DFT results

MnFeB2(100) (Pmn21), 8.9 Å thick film
functional: PBEsol
average DOS within approximately ±0.2 eV of the Fermi level: 0.572 states/eV per atom
spin polarization near EF: -50.13 %
largest on-site spin moment: 2.456 μB

ferroelectric lithium tantalate(11-20) (R3c), 5.1 Å thick film
functional: PW91
ionization energy: 6.34 eV

lithium metaborate(010) (P21/c), 6.6 Å thick film
functional: HSE06@PBE
calculated band gap: 6.83 eV
observed: bulk LiBO2 (P21/c): optical gap = 7.56 eV (vacuum-UV transmission cutoff)

Hf2TiSnS8, sheet
functional: PBEsol
directionally averaged hole effective mass (harmonic mean): 0.327 m_e

fluorite-type PtAl2 (Fm-3m)
functional: PW91
average DOS within approximately ±0.2 eV of the Fermi level: 0.393 states/eV per atom
average electron speed at the Fermi level: 9.890 10⁵ m/s

Ga4AlAs3Sb2 (Cm)
functional: PET-OMAD-S+D3(BJ) (machine-learned potential)
cell volume per atom: 24.1 Å3/atom

Ta2VC3 (Immm)
functional: PBEsol
remark: doubtful: it includes the strain energy of another functional's geometry
ΔE_mix vs. Fm-3m TaC and Fm-3m VC: 33.10 meV/atom

SnPb3Te4 (Pm-3m)
functional: r2SCAN+rVV10
polycrystalline shear modulus in the Voigt-Reuss-Hill approximation: 28.15 GPa
Young's modulus E in the Hill approximation: 69.97 GPa
ω_max(Γ) of the simulation cell: 82.12 cm-1
Poisson's ratio (Voigt–Reuss–Hill average): 0.243
polycrystalline P-wave velocity: 3.275 km/s
transverse sound velocity vt of the polycrystalline aggregate: 1.908 km/s

ordered AlAs0.5Sb0.5 (P3m1)
functional: PET-MAD-S 1.6 (machine-learned potential)
cell volume per atom: 26.2 Å3/atom

W4Ag (I4/mmm), substitutional In impurity at the Ag site, on 1 of 5 sublattice sites
functional: PBEsol
substitution energy: -0.93 eV

yttrium orthoaluminate (Imma)
functional: SevenNet-l3i5+D3(BJ) (machine-learned potential)
polycrystalline shear modulus in the Voigt-Reuss-Hill approximation: 89.76 GPa
Young's modulus E in the Hill approximation: 233.4 GPa
Poisson's ratio (Voigt–Reuss–Hill average): 0.300
polycrystalline P-wave velocity: 7.684 km/s
transverse sound velocity vt of the polycrystalline aggregate: 4.108 km/s
Debye temperature from elastic constants: 629.2 K
observed: YAlO3 (Pnma): longitudinal speed of sound = 8.127 km/s (isotropic value from measured K); YAlO3 (perovskite structure, Pnma): transverse speed of sound = 4.57 km/s (polycrystal)

ordered Sn0.125Si0.375Ge0.5 (P-43m)
functional: PET-OMat-S (machine-learned potential)
formation energy from the elements: 0.07 eV/atom

monteponite (cadmium(II) oxide), (001) slab, 14.1 Å thick film
functional: LDA
average DOS within approximately ±0.2 eV of the Fermi level: 0.199 states/eV per atom

MgZnPI(11-20) (P3m1), 4.3 Å thick film
functional: PBEsol
ionization energy: 5.60 eV

ScVSi4 (F222)
functional: vdW-DF-C09
remark: doubtful: it includes the strain energy of another functional's geometry
formation energy from the elements: -0.46 eV/atom

defect chalcopyrite ZnGa2Te4 (I-4), neutral Ga vacancy (site 2 of 2), 35-atom cell
functional: PBE
average displacement of first-nearest-neighbor atoms away from the defect site: -0.491 angstrom
largest displacement magnitude among host-lattice atoms: 0.878 angstrom